Calculated properties

DFT (r2SCAN) gives the (110) surface of Mg2CdZn2S5 [Cmc21] a surface energy γ of 0.53 J/m2.
DFT (r2SCAN) predicts that oP10-CrB4 has a cell volume per atom of 7.3 A^3/atom. Measurements on CrB4 (Immm) find a volume of 7.48 Å³/atom (293 K, diffraction).
r2SCAN+U predicts that γ-NaFeO2 has a shear elastic modulus of 22 GPa and a Young modulus of 61 GPa.
DFT (r2SCAN) gives orthorhombic YRhGa [Pnma, #62] a formation energy per atom of -0.94 eV atom⁻¹.
DFT (r2SCAN) gives AgMg2InSe4 [Cm] a mass density of 4.50 g/cm^3, a signed distance to the hull of all other phases (positive above) of 27 meV per atom and a cohesion energy of 3.33 eV atom⁻¹.
G₀W₀@r2SCAN predicts that cubic YZr3N4 [Pm-3m, #221] has an excited-electron lifetime at 2 eV from one-shot GW of 5.5 fs, a single-shot GW inelastic MFP of excited electrons at 2 eV of 3.4 nm, a single-shot GW inelastic MFP of excited electrons at 5 eV of 1.14 nm, a G0W0 quasiparticle lifetime of holes 2 eV below the Fermi level of 6.3 fs and a hole IMFP at 2 eV (G0W0) of 5.0 nm.
hybrid DFT (HSE06) gives monoclinic Ba3Ti3O8 [C2/m, #12] a calculated band gap of 0.65 eV.
DFT (r2SCAN) predicts that hexagonal MgAu3 [P6_3/mmc, #194] has a r.m.s. velocity on the Fermi surface of 11.51 10⁵ m/s, a plasma frequency along the a axis of 6.90 eV, a b-axis plasma frequency of 6.90 eV and an intraband plasma frequency for c-axis polarisation of 8.10 eV.